{"formula": "ordered Cd0.2Hg0.8Te", "sg": "Imm2, orthorhombic", "xc": "PET-OMat-S (machine-learned potential)", "remark": "without LO-TO splitting", "highest-frequency Γ mode without LO–TO splitting [cm⁻¹]": 134, "expt.": "Cd0.2Hg0.8Te (alloy, F-43m): highest zone-centre phonon 153.7 cm⁻¹ (film, 30 K, far-infrared reflectivity)"}
{"formula": "CaTl2Te4", "sg": "Cccm, orthorhombic", "xc": "LDA", "cell volume per atom [Å³ per atom]": 32.9}